Computed values

Compound, Symmetry, System, experiment, Method, Remark, Result
monoclinic Al2GaScN4, "Pm, monoclinic", -, -, PBEsol, -, CBM effective mass 0.31 m0
NbP, I41md, +3% biaxial strain in the (110) plane, "unstrained NbP (I41md): highest zone-centre phonon = 391 cm⁻¹ (single crystal, Raman at room temperature)", PBE, without LO-TO splitting, highest optical phonon frequency at Γ 360 cm-1